First-principles data

According to r²SCAN+rVV10, MgYScHfO6 [R3, No. 146] (-3.6% biaxial strain in the (0001) plane) has a calculated band gap of 5.12 eV.

At the SCAN level, InGaAlBP4 [I-4] shows an atomic volume of 18.9 A^3/atom.

At the r²SCAN+D4 level, CsLiSeO4 [F-43m, No. 216] shows a lowest optical-branch frequency at the BZ center (negative for an imaginary mode) of -72.83 cm^-1, a one-third of the trace of the high-frequency dielectric tensor of 2.332, a direction-averaged n(0) of 1.527 and a birefringence Δn (ne − no) of 0.000.

Measurements on Li3TaO4 (C2/c) find a volume of 9.39 Å³/atom (diffraction). According to DFT (PBEsol), lithium orthotantalate [C2/m, No. 12] has an atomic volume of 9.3 A^3/atom.